Calculated properties

Calculations on LaAuIn5 (P4/mmm) with SevenNet-0 (machine-learned potential) yield a lowest optical phonon at the zone centre (negative if imaginary) of 29.47 cm⁻¹.

Calculations on ordered Mg₁.₅Zn₀.₅VO₄ (No. 166) (+2.4% uniaxial deformation along [0001]) with r²SCAN yield a lattice constant a of 5.881 Å, a lattice constant c of 14.69 Å, a density of 4.168 g/cm³, a mean distance to the nearest neighbour of 1.897 Å, a shortest distance from Zn to its first shell of neighbours of 2.101 Å and a longest distance from Zn to its first shell of neighbours of 2.101 Å.

With LDA, we obtain for BaCoSeSO₈ (No. 8) (up-up-down magnetic order) a net moment of 0.08 μB per atom.

Calculations on intermetallic TiCo₂Zn₃ (No. 65) (keeping the MnCo₂Zn₃ lattice) with GGA-PBEsol yield a mean distance to the nearest neighbour of 2.485 Å and a mean distance from the Ti site to its 12 nearest neighbours of 2.573 Å.

Calculations on SbS₂ (No. 12) with GLLB-SC yield a mean electron mass of 0.70 electron masses.

Calculations on UPt2P2 (P4/nmm) with LDA+SOC yield a density of states within about 0.2 eV of the Fermi level of 1.516 states/eV per atom, a largest spin moment on one atom of 1.684 μB and a largest orbital moment on one atom, in size of 2.951 μB.

With GGA-PBEsol, we obtain for the iron gallium germanide Fe₈GaGe₂ (No. 71) (remark: doubtful: it relaxed to a cell whose proportions differ from the given one's by over 8%) a lowest optical phonon at the zone centre (negative if imaginary) of 95.53 cm⁻¹.

Experimentally, ZnS (P63mc) has a volume of 19.81 Å³/atom (diffraction). Calculations on the zinc sulfide ZnS (No. 156) with Stillinger-Weber (force field) yield a volume of 19.7 Å³ per atom.